Calculated properties

tetragonal ordered Sc0.5In0.5N (P4/mmm), neutral vacancy on the N sublattice (next to 4 In and 2 Sc), relative to the pure elements, supercell of 32 atoms by PET-OMat-S (machine-learned potential) -> ΔEf 1.5 eV
rhombohedral tantalum disulfide (TaS2) (R-3m), 2D sheet, thickness of 4 layers by vdW-DF2 -> work function 5.3 eV; vs observed: TaS2 (P63/mmc): work function = 5.6 eV
tetragonal ordered Cd0.5Zn0.5O (P-4m2) by PBEsol -> compression modulus 123 GPa
ordered PtGe0.5Si0.5, (100) thin film, film thickness ca. 10 Å, Miller indices {110} in the underlying tetragonal lattice, Sn substitution at the outermost Ge positions by PBEsol (remark: doubtful) -> work function 4.3 eV
CaSb2 (Cmcm), neutral Ca vacancy, 30-atom cell by PBE+D3 -> DOS within ~0.4 eV of EF 0.368 states/eV per atom
Li2VAlO4 (Pmmn), (100) surface, 8.1 Å film by PBEsol -> surface energy σ 0.7 J/m^2
tetragonal ordered Ga0.8Al0.2As (100) (I-4), d_slab = 9.0 Å by PBEsol -> surface energy σ 1.0 J/m^2
trigonal Al1 B1 N1 P1 (P3m1) by HSE06@PBE -> theoretical energy gap 2.1 eV